Computed values

Formula  Space group  Method  E_f [eV per atom]  expt.
Li7Bi2S3Br7  P3m1, No. 156  r2SCAN+D4  -1.37  -
K2Cu(SO4)2·2H2O  P21/c, No. 14  r2SCAN+rVV10  -1.52  -
LT-LiCoO2  -  PBE  -1.48  LiCoO2 (R-3m): formation enthalpy -679.6 kJ/mol (powder, 300 K)
SrFe2Si2  I4/mmm  PBE  -0.37  -